Task: estimate the PBE result for rock-salt InN [Fm-3m].
Answer: mean atomic volume 13.0 Å³/atom
Measurements on InN (P63mc) find a volume of 15.39 Å³/atom (diffraction).

Q: What does GFN1-xTB (tight binding) give for corundum-type Ti2O3 [R-3c, No. 167] (biaxially strained by +2% in the (10-10) plane)?
A: The calculated band-gap energy is 0.00 eV.
When unstrained Ti2O3 (α, R-3c) is measured, the band gap is 0.1 eV (approximate value).

Q: What does PBEsol give for VMnSr2O6 [P4/mmm, No. 123]?
A: The formation energy per atom is -2.66 eV atom⁻¹.

Task: estimate the PBEsol result for SmS [Fm-3m, No. 225] (under uniaxial strain of -2% in the [110] direction).
Answer: density of states within about 0.2 eV of the Fermi energy 4.000 states/eV per atom, average Fermi velocity 0.537 10⁵ m/s, electron spin polarization in an energy window around EF 95.56 %, maximum spin magnetic moment on a single atom 5.460 μ_B, strain energy 2.809 meV per atom and uniaxial stress (tension positive) -1.894 GPa